DFT results

r²SCAN+rVV10 predicts that GeClBr (No. 12) (external pressure of 2 GPa) has a computed bandgap of 2.5 eV. PBEsol+DMFT gives TaCo2Al (Fm-3m) (+2% biaxial strain in the (110) plane, other dimensions held) a maximum PM-phase persistent d-shell moment of 0.517 μB, a largest unscreened (instantaneous) d-shell local moment of 1.469 μB and a quasiparticle mass enhancement factor m*/m$_{b}$ of 1.940. HSE gives C$_{10}$H$_{8}$Br$_{2}$F$_{2}$N$_{2}$Pd (No. 2) (external pressure of 1 GPa) an average electron effective mass of 1.56 m0. r²SCAN gives ThFe$_{2}$Si$_{2}$ (No. 139) (-1.2% uniaxial strain parallel to [100]) (remark: without LO-TO splitting) a highest phonon wavenumber at q = 0 (without LO–TO splitting) of 430 cm-1. r²SCAN+D3(BJ) predicts that MgLa$_{2}$Te$_{4}$ (No. 166) has a bulk modulus B$_{0}$ of 27 GPa. DFT-LDA gives fcc Ag (biaxial ε$_{∥}$ = +1.5%, (111) plane) (remark: doubtful: the k-mesh, or the interpolation on it, may be too coarse) a cell volume per atom of 17 Å³ per atom. Experiment gives unstrained Ag (Fm-3m) a volume of 17.05 Å³/atom (293 K, diffraction). r²SCAN gives monoclinic AgSeO2F (P2_1/m) (same cell size and shape as NaSeO2F) an average electron effective mass of 1.08 m0. GGA-PBEsol gives Sr3Rh7Cu2 (R-3m) (at 2.5 GPa) a cell volume per atom of 17 Å³ per atom. GGA-PBEsol gives HfTi$_{2}$Cr$_{2}$N$_{5}$ (No. 160) (biaxial ε$_{∥}$ = +0.8%, (0001) plane) a net magnetization of 0.5 Bohr magnetons per atom. r²SCAN gives RuCo$_{3}$Ni$_{3}$ (No. 160) a density of states within about 0.2 eV of the Fermi energy of 1.123 states/eV per atom, a near-E$_{F}$ spin polarization of -54.83 % and a largest on-site spin moment of 1.999 μB. N12 gives Ba$_{2}$SrCaSe$_{3}$S (No. 1) (remark: doubtful: it includes the strain energy of another functional's geometry) a total energy with respect to the Pm-ordered phase of 2.566 meV/atom. PET-MAD-S 1.6+D3(BJ) (machine-learned potential) gives Cu$_{2}$TeI$_{6}$ (No. 148) a softest optical mode frequency at q = 0 (negative if unstable) of 34.05 cm-1. HSE predicts that CsInZnSe$_{2}$ (No. 67) has a computed bandgap of 0.5 eV. GLLB-SC predicts that beta-KrF$_{2}$ (external pressure of 3 GPa) has a reciprocal of the direction-averaged inverse hole effective mass of 2.080 m0. rVV10 predicts that OsN$_{3}$O$_{3}$Br (No. 186) (remark: without LO-TO splitting) has a highest phonon wavenumber at q = 0 (without LO–TO splitting) of 1764 cm-1. MACE-MPA-0 (machine-learned potential) gives In5As2P2Sb (P1) (P1 order with 56% unlike pairs) an energy measured from that of the P1 ordering with an unlike-pair fraction of 67% of 1.158 meV/atom. MS0 predicts that ZrFe$_{2}$In (No. 123) (remark: doubtful) has a formation energy per atom of -0.1 eV/atom. revTPSS gives CoNiSi (No. 194) (using the CoPdSi cell parameters) a density of states within about 0.2 eV of the Fermi energy of 0.847 states/eV per atom and a largest on-site spin moment of 0.001 μB. HSE12s gives IrSn$_{2}$ (No. 225) (+1.5% biaxial (110) strain at constant perpendicular cell length) a density of states within about 0.2 eV of the Fermi energy of 0.370 states/eV per atom and a ⟨v$_{F}$⟩ of 8.533 10⁵ m/s. r²SCAN+rVV10 gives SnHfMoS6 (P3m1) (at 6 GPa) a (V − V$_{0}$)/V$_{0}$ of -10.57 %. r²SCAN predicts that CV2 (P-3m1) (+2.4% uniaxial strain along [0001]) has a cell volume per atom of 11 Å³ per atom. In the lab, unstrained CV2 (Pbcn) shows a volume of 10.99 Å³/atom (diffraction). HSE predicts that Zr2S (P63/mmc) (at 2.5 GPa) has a computed bandgap of 0.0 eV. rMS-RPBEl gives La4ScGa3O12 (P-1) (remark: doubtful: it includes the strain energy of another functional's geometry) a formation energy per atom of -2.8 eV/atom. r²SCAN gives NaAg$_{3}$HfS$_{4}$ (No. 215) a bulk modulus B$_{0}$ of 35 GPa. GGA-PBEsol predicts that Ga3AlN2Sb2 (Pm) has a density of states within about 0.2 eV of the Fermi energy of 0.174 states/eV per atom. MACE-MPA-0 (machine-learned potential) predicts that BaRhO6I (P312) has a formation energy per atom of -1.4 eV/atom. r²SCAN predicts that ZrNbO$_{4}$ (No. 166) (-1% uniaxial strain parallel to [0001]) has a strain averaged over the two transverse directions of 0.411 %. r²SCAN gives HfZr3Si8 (Cm) (Imm2 order) a cell length a of 7.362 Å, a length of lattice vector b of 7.318 Å, a unit-cell parameter c of 7.623 Å, a crystal density of 5.640 g cm⁻³ and a mean NN distance of 2.565 Å. r²SCAN predicts that Ag$_{5}$Cu$_{3}$ (No. 107) (uniaxial [100] strain of -3%, laterally clamped) has a density of states within about 0.2 eV of the Fermi energy of 0.243 states/eV per atom, an E$_{strained}$ − E$_{unstrained}$ of 6.972 meV/atom and a uniaxial stress (tension positive) of -5.097 GPa. PET-OMat-S (machine-learned potential) gives Mn8FeCoZn2 (I4/mmm) (remark: not the ground state) a cell volume per atom of 12 Å³ per atom. GGA-PBEsol gives ordered Ge$_{0.5}$Si$_{0.5}$O$_{2}$ (No. 1) an energy measured from that of the Cm ordering with an unlike-pair fraction of 75% of 1.922 meV/atom. GGA-PBEsol gives NdIrAs (No. 109) a cell volume per atom of 20 Å³ per atom.